Computed values

α-GeTe, neutral Te vacancy, supercell size: 32 atoms, chemical potential limit: Te-rich
functional: MACE-MPA-0 (machine-learned potential)
defect formation enthalpy ΔH_f: 1.96 eV

tantalum oxide Ta2O5 in Cmmm
functional: DFT-PBEsol
mean atomic volume: 13.8 A^3/atom
experiment: Ta2O5 (Pmmm): volume = 12.73 Å³/atom (diffraction)

potassium cobalt oxide KCoO2 in Cmme, neutral interstitial K, 32-atom cell, μ_i = μ_i(pure element)
functional: DFT (LDA)
defect formation enthalpy ΔH_f: 1.01 eV

W-Mn compound WMn in Cmmm, (010) face, 6.4 Å thick film
functional: DFT-PBEsol
E_vac − E_F: 4.85 eV

AuCuCd2Pb2 in F222, (110) surface, 4.8 Å film
functional: revPBE+D3(BJ)
remark: doubtful
N(E) within ~0.2 eV of E_F: 0.437 states/eV per atom

zinc-blende GaSb in F-43m, S substituting for Sb, 1 in 16
functional: DFT-PBE
unit-cell parameter a: 6.200 angstrom
average distance from the dopant site to its 4 nearest neighbors: 2.564 angstrom
lattice volume change on a per-atom basis: -0.986 %

ScIn2Al3Mg3O12 in Cm
functional: DFT (r2SCAN)
mean atomic volume: 11.0 A^3/atom

In3GaSe4 in Pm
functional: SevenNet-0+D3(BJ) (machine-learned potential)
B_0: 32 GPa

Nb2Cr2CN in P4mm, (110) surface, 8.6 Å film
functional: DFT-PBEsol
computed E_gap: 0.00 eV

Fe-Co-Ni compound FeCo2Ni in P4/mmm, Zn replacing Ni, 25% Zn-doped
functional: DFT-PBEsol
N(E) within ~0.4 eV of E_F: 0.917 states/eV per atom
spin polarization P close to the Fermi level: -57.20 %
cell spin magnetic moment: 25.11 Bohr magnetons
highest spin moment of any atom: 2.668 Bohr magnetons

ferroelectric orthorhombic HfO2, (100) face, 10.5 Å thick film
functional: DFT-PBE
surface energy per unit area: 1.19 J/m²

Pb4C3Ge in P3m1, (11-20) face, 9.8 Å thick film
functional: DFT (r2SCAN)
surface energy per unit area: 0.64 J/m²

As2Se3 in R-3m
functional: PBE+D3(BJ)
mean atomic volume: 22.3 A^3/atom
experiment: As2Se3 (P21/c): volume = 25.62 Å³/atom (diffraction)

Ti3GeO8 in P2/m, neutral O vacancy (site 4 of 4), calculated in a cell of 48 atoms
functional: DFT-PBE
remark: doubtful
highest spin moment of any atom: 0.202 Bohr magnetons

cubic diamond (C)
functional: DFT-PBE
mean atomic volume: 5.7 A^3/atom
experiment: volume = 5.67 Å³/atom (323 K, diffraction)

hexagonal CdS
functional: DFT-PBEsol
computed width of the largest electronic gap close to E_F: 1.085 eV
computed HOMO-LUMO gap: 1.085 eV
experiment: band gap = 2.5 eV (wurtzite, bulk)

yttrium molybdenum selenide YMoSe3 in P3m1
functional: PBE+D3(BJ)
net magnetization: 0.25 μ_B/atom

Ca3S2Se in P-6m2, (11-20) face, 4.0 Å thick film
functional: HSE06@PBE
computed E_gap: 3.74 eV

NaLiCl2 in P4/mmm
functional: PET-OMAD-S+D3(BJ) (machine-learned potential)
G_VRH: 21.19 GPa
E_Hill: 52.36 GPa
elastic stiffness c11: 59.61 GPa
elastic stiffness c12: 26.42 GPa
elastic stiffness c13: 12.93 GPa
elastic stiffness c33: 73.48 GPa

sodium zinc sulfide Na2Zn2S3 in P2_1/c
functional: SCAN
computed direct band gap: 2.675 eV
experiment: Na2Zn2S3 (C2/c): band gap = 3.6 eV (powder, diffuse reflectance)

tantalum niobium carbide TaNb2C3 in P2/m, Bi replacing Ta, substituted fraction x = 1/4
functional: DFT-PBEsol
substitution energy: 7.42 eV

2H-CuInO2, Mg replacing Cu, substituted fraction x = 1/8
functional: DFT-PBEsol
unit-cell parameter a: 3.318 angstrom
lattice constant c: 11.65 angstrom
average distance from the dopant site to its 2 nearest neighbors: 1.880 angstrom
lattice volume change on a per-atom basis: 1.466 %

manganese germanide Mn3Ge in Pm-3m
functional: DFT-PBE
N(E) within ~0.2 eV of E_F: 1.069 states/eV per atom
mean Fermi velocity ⟨v_F⟩: 1.911 10⁵ m/s
spin polarization P close to the Fermi level: 59.26 %
highest spin moment of any atom: 1.685 Bohr magnetons
experiment: Mn3Ge (hexagonal, breathing kagome, P63/mmc): ordered moment = 2.2 μB (for Mn, 10 K, polarized neutron diffraction)

tantalum vanadium phosphide TaVP2 in Imm2, (010) face, 8.2 Å thick film
functional: DFT-PBE
computed E_gap: 0.00 eV

Al4P3As in R3m, (11-20) face, 9.8 Å thick film
functional: DFT-PBE
CBM depth below vacuum: 4.62 eV

zirconium nitride ZrN in P6_3/mmc, neutral N vacancy, calculated in a cell of 36 atoms
functional: DFT (LDA)
N(E) within ~0.4 eV of E_F: 0.300 states/eV per atom

NiFe in C2, (100) surface, 6.0 Å film
functional: DFT (r2SCAN)
N(E) within ~0.2 eV of E_F: 0.672 states/eV per atom
highest spin moment of any atom: 3.097 Bohr magnetons

brookite TiO2, (010) face, 9.2 Å thick film
functional: DFT-PBEsol
CBM depth below vacuum: 5.31 eV
experiment: TiO2 (rutile, P42/mnm): electron affinity = 4 eV

Ge4H, ultrathin sheet, H → Br in the outermost H layer
functional: DFT-PBE
remark: doubtful: the gap is so narrow that the bands may be crossed or inverted
computed direct band gap: 0.119 eV

Hf3S4Se2, Br replacing S (site 3 of 4) in a sheet, substituted fraction x = 1/12
functional: WC
remark: doubtful
cell spin magnetic moment: 0.013 Bohr magnetons
highest spin moment of any atom: 0.001 Bohr magnetons

W, slab model of the (110) surface, film thickness ~11 Å
functional: RPBE
E_vac − E_F: 4.63 eV

Si3Ge5 in P1
functional: DFT-PBEsol
remark: doubtful
mixing energy relative to Si and Ge in the Ia-3 structure: 20.87 meV per atom